PET-MAD-S 1.6+D3(BJ) (machine-learned potential) predicts that LuHBrI (space group P63mc) has a cell volume per atom of 22.7 Å3/atom.
PET-OMAD-S (machine-learned potential) predicts that Cd₄Hg₂STe₅ (space group P3m1, #156) (remark: without LO-TO splitting) has a highest-frequency Γ mode without LO–TO splitting of 261 cm-1.
DFT-HSE06 gives NbRuSi (space group P4/nmm, #129) a stiffness matrix element C33 of 400.7 GPa, a stiffness matrix element C44 of 85.36 GPa, a ν (Hill average) of 0.315, a longitudinal wave velocity of the polycrystalline aggregate of 6.283 km s⁻¹, a shear sound speed (polycrystalline) of 3.262 km s⁻¹ and a Debye temperature from elastic constants of 439.8 K.
DFT-r2SCAN predicts that Mg2Zn2CdO5 (space group Cm) has an average electronic part of the relative permittivity of 3.872 and a direction-averaged n(0) of 1.968.
GAM predicts that Li₃NbSe₂Te₂ (space group Cmm2, #35) has a cell volume per atom of 35.4 Å3/atom.
DFT (LDA) predicts that Zr₂PdZn₃In₂ (space group P4̄m2, #115) (remark: doubtful: it includes the strain energy of another functional's geometry) has a ΔHf of -0.28 eV atom⁻¹.
MACE-MPA-0 (machine-learned potential) predicts that B3GaP4 (space group P3m1) has a cell volume per atom of 13.4 Å3/atom.
PET-OMat-S (machine-learned potential) predicts that TiRh₂Al₃ (space group P4/mmm, #123) (+1.5% (001) biaxial strain) (remark: without LO-TO splitting) has a highest-frequency Γ mode without LO–TO splitting of 362 cm-1.
DFT-r2SCAN predicts that KAuC₂ (space group P4₂/mmc, #131) (-2.4% (001) biaxial strain) (remark: without LO-TO splitting) has a highest-frequency Γ mode without LO–TO splitting of 2143 cm-1. Measurements on unstrained KAuC2 (P4/mmm) find a highest zone-centre phonon of 1997 cm⁻¹ (powder, Raman).
DFT-r2SCAN gives Ca₄N₂ClI (space group R3̄m, #166) a harmonic average of the effective mass of holes over crystal directions of 0.825 m_0.
GAM gives PdSi₂ (space group Fm3̄m, #225) a ΔHf of -0.13 eV atom⁻¹.
DFT-r2SCAN gives AgAuSe₂ (space group C2/m, #12) (same cell size and shape as AgAuS₂) a lowest zone-center optical phonon frequency (negative if imaginary) of 49.78 cm-1.